Computed values

HfSiO4 (space group I41/amd) by GGA-PBEsol (remark: without LO-TO splitting) => highest-frequency Γ mode without LO–TO splitting 1007 cm-1; vs experimental value: highest zone-centre phonon 1022 cm⁻¹ (powder, Raman spectroscopy)
Ca6SnO8 (space group Fm-3m, no. 225) by HSE (remark: doubtful) => directionally averaged hole effective mass (harmonic mean) 2.810 mₑ